Simulation summary

With SevenNet-0 (machine-learned potential), we obtain for AlPO4 in #4 an average volume per atom of 16 Å3/atom. In experiments on AlPO4 (P3221), the volume is 12.88 Å³/atom (298 K, diffraction).
With WC, we obtain for frohbergite (FeTe2) an average volume per atom of 21 Å3/atom. In the lab, FeTe2 (Pnnm) shows a volume of 21.44 Å³/atom (diffraction).